## LaPt3Se4 (lanthanum platinum selenide) in Pm-3n, #223, (211) surface
DFT (LDA) results
workfunction: 4.8 eV

## Ni3Pd2Ag in P-1
DFT (r2SCAN) results
crystallographic density Dx: 10.35 g/cm³
decomposition energy ΔEd (compound minus competing phases): 71 meV atom⁻¹
atomization energy per atom: 4.13 eV/atom
N(EF): 0.69 per eV per atom

## Lu-Pd compound LuPd7 in Fm-3m, #225, (110) surface
DFT (r2SCAN) results
workfunction: 4.5 eV

## TiLaKOF6 in P21, #4
derived from HSE06, and from the study of self-trapping (r2SCAN, with the carrier's self-interaction removed), with any spin-orbit correction results
calculated band gap (including any spin-orbit correction) minus the self-trapped electron level depth: 2.92 eV

## YAl3I12 (yttrium aluminum iodide) in R3c, #161
hybrid DFT (HSE06) results
calculated electronic band gap: 2.6 eV

## Sc2Co3Ga in P63/mmc
DFT (r2SCAN) results
volume per atom: 15 Å3/atom

## TiRe4Si in Cmmm
DFT (r2SCAN) results
total magnetic moment per atom: 0.0 μB/atom

## Nb-Sn compound NbSn2 in Fddd, #70
DFT (r2SCAN) results
volume per atom: 23 Å3/atom
experiment: volume 22.12 Å³/atom (diffraction)

## ZnCrO4 (zinc chromium oxide) in Cmcm, #63
r2SCAN+rVV10 results
incompressibility: 84 GPa

## Mg2VB4 in R-3m, (0001) surface
DFT (r2SCAN) results
workfunction: 4.4 eV

## SnSe2 (tin selenide) in C2/m, #12, (001) surface
r2SCAN+rVV10 results
surface formation energy: 0.2 J m-2

## B8O in R3m, #160
DFT (r2SCAN) results
enthalpy of formation: -0.6 eV/atom

## (001) CaSrBaLi4Si2N6 surface in C2, #5
DFT (r2SCAN) results
remark: may be polar
surface formation energy: 1.1 J m-2

## Cs2AgVTe4 (cesium silver vanadium telluride) in Fddd, #70, (001) surface
r2SCAN+rVV10 results
surface formation energy: 0.2 J m-2

## PtSn2Se2 (platinum tin selenide) in Pca21, #29
r2SCAN+rVV10 results
volume per atom: 25 Å3/atom

## Ta-Fe-Co compound TaFeCo in Imma, #74
DFT (r2SCAN) results
remark: the magnetic order is undecided
total magnetic moment per atom: 1.0 μB/atom

## La-Tl compound La5Tl2 in C2/c, #15
DFT (r2SCAN) results
incompressibility: 37 GPa

## 2H-TaLiS2
DFT (r2SCAN) results
calculated smallest direct gap: 1.83 eV

## Cs2LaSmS4 (cesium lanthanum samarium sulfide) in Pmma, #51
hybrid DFT (HSE06) results
remark: 4f levels left out
calculated electronic band gap: 3.2 eV

## Ba6ZrO8 in Fm-3m, (511) surface
DFT (r2SCAN) results
surface formation energy: 0.6 J m-2

## Hf-Hg compound Hf2Hg in P63/mmc, #194, (10-10) surface
DFT (r2SCAN) results
workfunction: 4.0 eV

## WTi19Li9Na2B48 in P6mm, #183
DFT (r2SCAN) results
enthalpy of formation: -0.9 eV/atom

## emplectite (CuBiS2)
hybrid DFT (HSE06) results
calculated electronic band gap: 1.2 eV
experiment: band gap 1.65 eV

## NiBiKTeO6 in Pc, #7
r2SCANh results
volume per atom: 12 Å3/atom